Calculated properties

When rhombohedral CaTaN₂ [#166] is calculated with RPA@r2SCAN, the formation energy is -1.28 eV/atom. Measurements on it find a formation enthalpy of -643.7 kJ/mol (powder, high-temperature oxide melt drop solution calorimetry).
When rhombohedral perovskite potassium niobium oxide (-0.75% uniaxial strain along [1-100]) is calculated with r²SCAN, the c lattice constant is 6.987 angstrom, the calculated density is 4.599 g cm⁻³, the mean nearest-neighbour distance is 2.065 angstrom, the shortest bond length from Nb to its first coordination sphere is 1.874 angstrom, the distance from niobium to the furthest atom in its first coordination sphere is 2.183 angstrom and the average transverse strain is 0.338 %. Experiment gives unstrained KNbO3 (distorted perovskite, Amm2) a density of 4.62 g/cm³.
We ran PET-OMat-S (machine-learned potential) on γ-iron disilicide (+1.2% biaxial strain in the (001) plane) and found that its strain energy per atom is 1.560 meV atom⁻¹ and its average in-plane normal stress (+ tensile, − compressive) is 1.734 GPa.
When LaIrCu [P-6m2] is calculated with r²SCAN, the ρλ figure of merit for basal-plane transport is 13.49 10⁻¹⁶ Ω m² and the ρ_0 × λ (∥ c) is 28.95 10⁻¹⁶ Ω m².
When Cu2SnSiO6 [Pmm2] (+2.25% shear strain between [100] and [010]) is calculated with HISS (remark: not the ground state), the highest spin magnetic moment among all atomic sites is 0.799 Bohr magnetons, the strain energy per atom is 0.402 meV atom⁻¹ and the τ_shear is 0.457 GPa.
When CrFeCoPb [F-43m] (on the lattice of CrFeCoGe) is calculated with PET-OMat-S (machine-learned potential), the lowest Γ-point phonon frequency excluding acoustic modes (imaginary reported as negative) is 252.6 cm⁻¹.
When hexagonal Sc₂Cd [#194] is calculated with HSE06, the compression modulus is 68 GPa.
When tetragonal WSi [#129] (-1% uniaxial strain along [100]) is calculated with LDA, the electronic DOS in a window of about ±0.2 eV centered on the Fermi energy is 0.234 states/eV per atom, the average v_F is 4.861 10⁵ m/s, the strain energy per atom is 1.297 meV atom⁻¹ and the uniaxial stress (tension positive) is -3.133 GPa.
When rhombohedral ordered LiGeAs₀.₂₅P₀.₇₅ [#160] is calculated with PBEsol, the compression modulus is 38 GPa.
We ran r²SCAN on monoclinic ordered Cs₀.₅Rb₀.₅Ga₀.₅In₀.₅O₂ [#10] and found that its calculated density is 6.392 g cm⁻³, its mean nearest-neighbour distance is 2.298 angstrom, its a-axis lattice constant is 5.616 angstrom, its length of lattice vector b is 3.307 angstrom, its c lattice constant is 6.811 angstrom and its β (conventional cell) is 106.5 °.
When orthorhombic ScAuOSe [#67] is calculated with rMS-RPBEl (remark: doubtful: the gap is so narrow that the bands may be crossed or inverted), the calculated band gap E_g is 0.09 eV.
We ran r²SCAN on tetragonal Zr₂Ga [#140] and found that its lowest Γ-point phonon frequency excluding acoustic modes (imaginary reported as negative) is 85.91 cm⁻¹.
When Mg3Zn5O8 [P3m1] is calculated with r²SCAN (remark: without LO-TO splitting), the highest optical phonon frequency at Γ is 644 cm⁻¹.
When trigonal LaYCu₂Se₄ [#164] is calculated with r²SCAN, the calculated density is 4.455 g cm⁻³, the mean nearest-neighbour distance is 2.413 angstrom, the a-axis lattice constant is 4.397 angstrom, the c lattice constant is 14.93 angstrom and the mean first-shell distance at the Se site is 2.236 angstrom.
We ran HSE06+D3(BJ) on In3AlS6 [Cm] (+1.2% shear strain between [100] and [010]) (remark: without LO-TO splitting) and found that its highest optical phonon frequency at Γ is 556 cm⁻¹.
We ran r²SCAN on InPd5As [P4/mmm] and found that its calculated density is 10.60 g cm⁻³, its mean nearest-neighbour distance is 2.595 angstrom, its a-axis lattice constant is 4.013 angstrom, its c lattice constant is 7.024 angstrom and its In-site bond length averaged over the 12 nearest neighbours is 2.845 angstrom. As measured, it has a = 3.987, c = 6.985 Å (powder XRD).